First-principles data

crystal, symmetry, case, method, remark, calculated band gap [eV], expt.
PbZn3Te4, P-43m, -, GGA-PBEsol, -, 0.0, -
PtIr7, Fmm2, -, optB88-vdW, -, 0.0, -
NaGaCl3Br, Cm, -3.6% uniaxial strain along [010], r2SCAN-L, -, 4.2, -
InAg2AsSe4, I-4, keeping the Ag2InAsTe4 lattice, MS2, -, 0.8, -
BiNb2S6, C2/m, -, HSE12s, -, 0.0, -
TaLaN2O, Fmmm, +1.5% isotropic strain within the (100) plane, HSE, -, 1.6, "unstrained TaLaN2O (monoclinic perovskite, C2/m): band gap 1.95 eV (powder, UV-vis diffuse reflectance)"
CdZn2Ca3S3Se3, Cm, -, r²SCAN, -, 2.0, -
Al5AgTi4, P4/mmm, +2.4% strain applied along the [001] axis, HSE, -, 0.0, -
K2ZrTaO6, Fm-3m, +2.25% biaxial strain in the (001) plane, HSE, -, 0.0, -
CdI2-type nickel dioxide, -, +0.8% strain applied along the [1-100] axis, HSE06+D3, "doubtful: the k-points may have missed a band edge, or a crossing of bands", 2.6, -
NCl, P-1, -, DD-RSH-CAM, -, 7.4, -
Pt2PdCo2, C2/m, keeping the Co2PdNi2 lattice, GGA-PBEsol, -, 0.0, -
BeCd3SeTe3, P3m1, -, evGW0@r2SCAN, -, 1.7, -
Cs2InCrCl6, Fm-3m, -, HSE, not the ground state, 2.3, -
C7H9N, Fdd2, at 2 GPa, SCC-DFTB+LJ (tight binding), -, 4.3, -
Sn2NiPd, P4mm, -, sX-LDA, -, 0.0, -
GeBiSbTe4, -, "two-dimensional crystal, strained +2.4% along both in-plane axes", HSEsol, -, 0.3, -
TaNb4MoC3, Cm, -, GGA-PBEsol, -, 0.0, -
Bi2CaO6, P-31m, +1% isotropic strain within the (10-10) plane, MN15, -, 4.4, -
TaWSi3C5, P3m1, -, r²SCAN, -, 0.0, -
V3Nb, P4/nmm, keeping the HfV3 lattice, HISS+SOC, doubtful: it relaxed to a cell whose proportions differ from the given one's by over 8%, 0.0, -
ordered Mg1.5Zn0.5Hf2Co3, Pm, -, HISS, -, 0.0, -
ordered WSe1.6Te0.4, P3m1, -, HSE12, -, 0.0, -
Mn2GeCl6, C2/m, spin spiral with a rotation angle of 90°, HSE, -, 4.7, -